Calculated properties

Crystal; Symmetry; Theory; Result; experiment
V2O3; C2/c; r²SCAN+U+rVV10; theoretical band-gap energy 0.73 eV; band gap = 0.6 eV (at an unstated temperature)
Fe2Co2Ge; R-3m; DFT (r2SCAN); net magnetic moment μ 1.72 μB/atom; -